DFT results

compound & space group & system & theory & result & observed \\
\hline
MgAgAlSe3 & Cm & -2% uniaxial strain along [010] & PET-OMat-S (machine-learned potential) & volume 25.7 Å³/atom & - \\
CuAg$_{3}$Hg$_{2}$Si$_{2}$S$_{8}$ & P1 & at p = 1.5 GPa & AM05 & computed smallest direct gap 0.854 eV & - \\
SrAuAs & P$\bar{6}$m2 & at p = 1.5 GPa & vdW-DF3-opt2 & density of states within about 0.2 eV of the Fermi level 0.141 states/eV per atom & - \\
V$_{6}$Fe$_{11}$B$_{5}$ & C2/m & - & DFT-PBE & formation energy -0.23 eV/atom & - \\
MnFe5Co2 & I4/mmm & - & DFT-PBEsol & density of states within about 0.2 eV of the Fermi level 0.917 states/eV per atom; spin polarisation near the Fermi level 30.43 %; largest spin moment on one atom 2.374 μB; magnetocrystalline anisotropy (positive for an easy axis) 0.002 meV/atom; magnetocrystalline anisotropy per volume (positive for an easy axis) 0.024 MJ/m³; orbital moment of the most magnetic element 0.047 μB & - \\
MgCu$_{2}$SiS$_{4}$ & I$\bar{4}$2m & - & DD-r²SCANH & computed smallest direct gap 3.232 eV & MgCu2SiS4 (Pmn21): band gap 3.2 eV (powder, UV/Vis/NIR diffuse reflectance) \\
B1 AlSb & - & - & PET-OMat-S (machine-learned potential) & energy relative to the Pa-3 structure 111.5 meV/atom & - \\
Ba$_{3}$LiMg$_{4}$ & P4/mmm & - & PET-MAD-S 1.6 (machine-learned potential) & shear modulus (Hill average) 8.83 GPa; Young's modulus (Hill average) 22.22 GPa; elastic constant C11 20.46 GPa; elastic constant C12 8.17 GPa; elastic constant C13 15.87 GPa; elastic constant C33 28.83 GPa & - \\